DFT results

At the hybrid DFT (HSE06) level, the (100) Ta2Nb4CN5 surface (C2/m) (thickness t = 11.3 Å) shows a computed band gap of 0.0 eV.

According to HSE12, a two-dimensional (2D) nanosheet of TaS2H (R3m) (2L) has a computed band gap of 3.3 eV.

According to hybrid DFT (HSE06), a two-dimensional (2D) nanosheet of WSeTe (Pmmn) (2L) has a computed band gap of 1.5 eV.

At the hybrid DFT (HSE06) level, the (100) CoNi4Al5 surface (C2/m) (thickness t = 11.7 Å) shows a computed band gap of 0.0 eV.

According to hybrid DFT (HSE06), the (001) surface of Fe3Si4 (C2/m) (4.4 Å film) has a computed band gap of 0.0 eV.

At the HSEsol level, Co2ZnAl3 (P4/mmm) shows a computed band gap of 0.0 eV.

At the hybrid DFT (HSE06) level, the (001) ordered LiTe0.5S1.5 surface (P21/c) (thickness t = 7.7 Å) shows a computed band gap of 1.9 eV. Experiment gives bulk LiTe0.5S1.5 (P21/c) an optical gap of 1.95 eV (at an unstated temperature, from the optical absorption spectrum).

According to HSEsol, the (110) CaSn2S3 surface (I4/mmm) (thickness t = 11.4 Å) has a computed band gap of 1.9 eV.

According to HISS, a two-dimensional (2D) nanosheet of W3Mo2S6Se4 (Cm) (1L nanosheet) has a computed band gap of 2.2 eV.

According to HISS, niobium(IV) sulfide (P42/mnm) has a computed band gap of 0.0 eV. Experimentally, NbS2 (P63/mmc) has a band gap of 0 eV (a metal, no gap).

At the hybrid DFT (HSE06) level, the (001) ScAlGe surface (I4/mmm) (thickness t = 13.7 Å) shows a computed band gap of 0.0 eV.

At the HISS level, the (10-10) Mg3VRh4 surface (R-3m) (thickness t = 3.7 Å) shows a computed band gap of 0.0 eV.